Computed values

We ran rVV10 on rutile FeF₂ and found that its spin moment at the Fe site is 3.29 μ_B. Experimentally, FeF2 (P42/mnm) has an ordered moment of 4.05 μB (rutile, powder, for Fe, neutron diffraction).
We ran r²SCAN+rVV10 on tetragonal FeSb₂O₄ [P4₂/mbc, #135] and found that its spin moment at the Fe site is 3.41 μ_B. In experiments on it, the ordered moment is 3.8 μB (for Fe, 4.2 K, neutron powder diffraction).
When alpha-Fe2O3 [R-3c] is calculated with revPBE, the spin moment at the Fe site is 3.40 μ_B. In experiments on it, the ordered moment is 4.9 μB (hematite, for Fe, bulk).
We ran DFT (LDA) on Fe3Al [Fm-3m] and found that its spin moment at the Fe site is 2.19 μ_B. Experimentally, Fe3Al (Fm-3m) has an ordered moment of 2.14 μB (ordered bcc, for Fe, Fe site with eight Fe neighbours).
When tetragonal Fe2B [I4/mcm] is calculated with optB88-vdW, the spin moment at the Fe site is 1.85 μ_B. When it is measured, the ordered moment is 1.9 μB (tetragonal CuAl2-type, for Fe).
We ran revPBE on Fe7C3 [Pnma] and found that its spin moment at the Fe site is 1.93 μ_B.
When LuFeO₃ orthoferrite is calculated with HSEsol, the spin moment at the Fe site is 3.95 μ_B. Measurements on LuFeO3 (P63cm) find an ordered moment of 2.84 μB (for Fe, 6 K, neutron diffraction).
We ran DFT-r2SCAN on orthorhombic FeSe₂ and found that its spin moment at the Fe site is 0.00 μ_B.
When monoclinic Bi₃FeMo₂O₁₂ [C2/c, #15] is calculated with PBE+D3 (remark: D3 may have made this false), the spin moment at the Fe site is 3.57 μ_B.
When tetragonal FeSe is calculated with vdW-DF2, the spin moment at the Fe site is 2.41 μ_B.
When orthorhombic CuFe₂S₃ is calculated with rVV10, the spin moment at the Fe site is 2.67 μ_B. In the lab, it shows an ordered moment of 3.2 μB (orthorhombic cubanite, single crystal, for Fe, neutron diffraction).
We ran DFT-PBEsol on calcite-type FeCO₃ and found that its spin moment at the Fe site is 3.31 μ_B. In experiments on FeCO3 (R-3c), the ordered moment is 5 μB (calcite type, for Fe, neutron diffraction).
When kagome Fe₃Sn₂ is calculated with BEEF-vdW, the spin moment at the Fe site is 2.31 μ_B. In experiments on it, the ordered moment is 2.02 μB (rhombohedral, for Fe, 4.2 K).
We ran PBE+D3 on filled skutterudite PrFe₄P₁₂ (remark: 4f moments left out) and found that its spin moment at the Fe site is 0.00 μ_B.
When hexagonal Fe₂BP₃O₁₂ [P6₃/m, #176] is calculated with optB86b-vdW, the spin moment at the Fe site is 3.75 μ_B.
We ran B3LYP on ferberite (FeWO₄) and found that its spin moment at the Fe site is 3.40 μ_B. Experiment gives it an ordered moment of 4.75 μB (for Fe, at 30 K, by neutron diffraction, on a powder).